Simulation summary

Fe in Fm-3m by GGA-PBEsol (remark: doubtful) -> bulk elastic modulus 318 GPa; vs observed: Fe (Im-3m): bulk modulus 170 GPa (293 K)
MgZn2Se3 in Imm2 by SevenNet-l3i5 (machine-learned potential) -> bulk elastic modulus 51 GPa
B2 NiAl in Pm-3m, using the IrAl cell parameters by GGA-PBE -> bulk elastic modulus 87 GPa; vs observed: unstrained NiAl (Pm-3m): bulk modulus 166 GPa
Ti2VWMn4 in R-3m by PET-OMat-S (machine-learned potential) -> bulk elastic modulus 208 GPa
MnCoNi2 in F-43m by PET-OMat-S (machine-learned potential) -> bulk elastic modulus 162 GPa
Co3Sn3Si in Cm by PET-OMat-S (machine-learned potential) -> bulk elastic modulus 93 GPa
LiFeO2 in C2/m by SevenNet-0 (machine-learned potential) (remark: doubtful: it relaxed to a cell whose proportions differ from the given one's by over 8%) -> bulk elastic modulus 96 GPa; vs observed: LiFeO2 (disordered rock salt, Fm-3m): bulk modulus 152.8 GPa (300 K, synchrotron powder XRD)
rock-salt ZrN in Fm-3m by GGA-PBEsol -> bulk elastic modulus 272 GPa; vs observed: bulk modulus 248 GPa
GaN by r²SCAN -> bulk elastic modulus 196 GPa; vs observed: bulk modulus 180 GPa
HfWVC3 in P3m1 by PET-OMat-S (machine-learned potential) -> bulk elastic modulus 286 GPa
LiGaC in F-43m by PET-OMAD-S (machine-learned potential) -> bulk elastic modulus 127 GPa
IrCuAl5 in Cm by SevenNet-l3i5 (machine-learned potential) -> bulk elastic modulus 117 GPa
GaSc5N6 in P-3m1 by MACE-MPA-0 (machine-learned potential) -> bulk elastic modulus 199 GPa
Hf3Zr4N7 in C2/m by PET-OMat-S (machine-learned potential) -> bulk elastic modulus 243 GPa
wurtzite ZnSe by PBE+D3(BJ) -> bulk elastic modulus 63 GPa; vs observed: ZnSe (F-43m): bulk modulus 61.8 GPa
Ga3GdO6 in Cm by MACE-MPA-0 (machine-learned potential) -> bulk elastic modulus 124 GPa
Sr2GaAsN4 in P4mm by PET-OMat-S (machine-learned potential) -> bulk elastic modulus 104 GPa
CdZnSi2O6 in R3 by MACE-MPA-0 (machine-learned potential) -> bulk elastic modulus 105 GPa
IrAl in Pm-3m, on the lattice of NiAl by GGA-PBE -> bulk elastic modulus 393 GPa
LuNbO4 in Cmmm by GGA-PBE -> bulk elastic modulus 176 GPa
TiSiO4 in P2 by rigid-ion Morse (force field) -> bulk elastic modulus 18 GPa
BaSnO2Te in P4/mmm by GGA-PBE -> bulk elastic modulus 60 GPa
CaMn2PAs in P3m1 by GGA-PBE -> bulk elastic modulus 60 GPa
GaAlBSb3 in C222_1 by MACE-MPA-0 (machine-learned potential) -> bulk elastic modulus 59 GPa